Computed values

formula	space group	system	observed	theory	remark	average electron effective mass [m₀]
HfZr2Se6	P-31c, #163	-	-	r2SCAN+D3(BJ)	-	0.51
C9H8BrNS	P-1, #2	-	-	r2SCAN+D3(BJ)	doubtful	3.54
ordered GaP0.25As0.25Sb0.5	I-42m, #121	-	-	MGGAC	doubtful	0.35
Pb2CdBeS4	P3m1, #156	keeping the Pb2CdBeSe4 lattice	-	GGA-PBEsol	-	0.93
HgCd6S7	R3m	-	-	r²SCAN	-	0.13
CaTiSiGeO7	P1	-	-	r²SCAN	doubtful	5.61
ordered ZnP0.5As1.5	Cmc21, #36	-	-	r²SCAN	-	0.36
InGaZnO4	R3m	+3% biaxial strain in the (11-20) plane	unstrained InGaZnO4 (R-3m): electron mass = 0.2 m_e (Seebeck coefficient against carrier density)	r2SCAN+D4	-	0.21
MgLi2GeS4	I-42m	on the lattice of MgLi2SnS4	-	HSE	-	0.35
Ga4AlAsN6	R3, #146	-	-	HLE17	-	0.32
sulfurous anhydride	Aea2, #41	-	-	HSE06+D3	-	2.77
elemental selenium	C2/c, #15	under 4 GPa	-	TASK	-	0.31
Lu8O8H7F	R3m, #160	under 5 GPa	-	r²SCAN	-	0.85
RbTaBr6	R-3m, #166	keeping the RbTaCl6 lattice	-	GGA-PBEsol	-	0.87
AuC2N3	Cmcm, #63	-	-	r²SCAN	-	0.28
silicon(IV) oxide	P21, #4	-	SiO2 (amorphous): electron mass = 0.5 m_e (film, tunnelling effective mass, thermally grown thin oxide, Fowler-Nordheim tunnelling)	GGA-PBEsol	-	0.55
Al5Sb3Se3	Pmm2	+0.8% uniaxial strain along [010]	-	r2SCAN+D4	-	0.25
Cs3AsO2S2	Imm2, #44	-	-	GGA-PBEsol	-	0.42
C14H6Br2O2	P-1	at 8 GPa	-	rVV10	doubtful	1.53
bismuth orthoarsenate	I41/amd, #141	-	-	EV93	-	1.35
NaAgZn2F6	P4/mmm, #123	-	-	r²SCAN	-	0.54
Sr3Ga2O6	I4/mmm, #139	-	-	r²SCAN	-	0.38
ordered CsHgBrI1.5Cl0.5	Pm, #6	+1.6% uniaxial deformation along [001], cell otherwise fixed	-	DFT-LDA	doubtful: the cell may not be fully relaxed	0.38
CaAg2SnSe4	I-42m, #121	keeping the CaAg2SnS4 lattice	-	PBEsol+D3	-	0.16